Computed values

tetragonal Mn<sub>2</sub>HF<sub>3</sub> (space group P-42<sub>1</sub>m) by r²SCAN+U → theoretical density 3.71 g/cc, formation energy with respect to competing phases 33 meV atom⁻¹
Zr<sub>2</sub>AlC MAX phase by r2SCAN → formation enthalpy -0.74 eV per atom
TiTcS2Br2 (space group Imm2) by r²SCAN+rVV10 → theoretical density 4.97 g/cc, E<sub>coh</sub> per atom 4.61 eV per atom
AgGdSe2 (space group I41md) by r2SCAN → calculated smallest direct gap 1.01 eV
LuScPtZn (space group P4/nmm) by r2SCAN → total magnetic moment per atom 0.00 μB per atom
hexagonal Rb<sub>3</sub>TiS<sub>3</sub>Br (space group P6<sub>3</sub>) by HSE06 → calculated smallest direct gap 1.76 eV
hexagonal CsMnBr<sub>3</sub> (space group P6<sub>3</sub>/mmc) by r²SCAN+rVV10 → V/N 31.6 A^3/atom [experiment: volume 32.76 Å³/atom (diffraction)]
KNd2NiO5 (space group Immm) by r²SCAN+U → formation enthalpy -2.60 eV per atom
monoclinic Rb<sub>2</sub>FeO<sub>3</sub> (space group C2/m) by r²SCAN+U → maximum local magnetic moment 2.99 μB, μ<sub>0M</sub> 0.00 T, lowest energy among non-FM spin configurations, referenced to FM -100 meV per magnetic atom
cubic HfCo<sub>2</sub>Be (space group Fm-3m) by r2SCAN → theoretical density 10.48 g/cc, E<sub>coh</sub> per atom 5.09 eV per atom, density of states at the Fermi level 0.12 per eV per atom
orthorhombic LuAgOSe (space group Ibca) by r²SCAN+rVV10 → total magnetic moment per atom 0.00 μB per atom
tetragonal NaLiS (space group P4/nmm) by PBE → total magnetic moment per atom 0.00 μB per atom